Simulation summary

## CsSiB2 (I4/mmm)
r2SCAN+rVV10 results
K0: 37 GPa

## intermetallic Nb3Be2 (P4/mbm)
DFT-r2SCAN results
theoretical density: 6.92 g/cc
energy above the convex hull of competing phases: -13 meV/atom
cohesive energy per atom: 5.53 eV/atom
electronic density of states at the Fermi level N(EF): 0.85 per eV per atom

## AcPt2As2 (actinium platinum arsenide) (Pnma)
DFT-r2SCAN results
heat of formation: -1.03 eV/atom

## Hf18Nb8CuC18N9 (R-3m), no spin
DFT-r2SCAN results
mean atomic volume: 11.8 Å³/atom

## Sr2PdO3 (strontium palladium oxide) (Imm2)
r2SCAN+rVV10 results
calculated electronic band gap: 0.70 eV

## RhSn12Ge2TaO32 (Fmmm)
the Wannier-Mott model (on r2SCAN's masses and permittivity) results
remark: by the Wannier-Mott model
calculated excitonic binding energy entering the optical bandgap: 0.18 eV

## La3AlN (lanthanum aluminum nitride) (P63/mmc)
DFT-r2SCAN results
calculated electronic band gap: 0.00 eV

## CsLa12Zn6Ge5AsO13 (P2/m)
DFT-r2SCAN results
heat of formation: -2.37 eV/atom

## CsSn2Br5 (cesium tin bromide) (I4/mcm)
r2SCAN+rVV10 results
net magnetic moment μ: 0.00 Bohr magnetons per atom

## Co3Ni2BeGe3 (cobalt nickel beryllium germanide) (P3m1), (0001) face
DFT-r2SCAN results
surface energy σ: 0.98 J m⁻²

## KTmZrSe4 (potassium thulium zirconium selenide) (P2/c)
r2SCAN+rVV10 results
mean atomic volume: 29.9 Å³/atom

## Hf8Ge15RuO48 (P1)
DFT-r2SCAN results
heat of formation: -2.36 eV/atom

## silicon (Si), (100) face
band alignment in G0W0 (on r2SCAN's bands) results
E_vac − E_VBM at the G0W0 level: 5.80 eV
G0W0 electron affinity of the most stable surface: 4.48 eV
observed: ionisation energy 5.3 eV (diamond, single crystal, (100) face, clean 2x1 reconstructed surface), electron affinity 3.83 eV ((100) face, angle-resolved UPS)

## TiVO4(OH) (P21/c)
r2SCAN+U results
rigidity modulus: 41 GPa
elastic modulus (E): 99 GPa

## (211) intermetallic La4Rh7Ga6 surface (Im-3m)
DFT-r2SCAN results
remark: perhaps lowered by a distortion
surface energy σ: 1.19 J m⁻²

## La3GaO (lanthanum gallium oxide) (Pm-3m), (310) face
DFT-r2SCAN results
work function Φ: 2.76 eV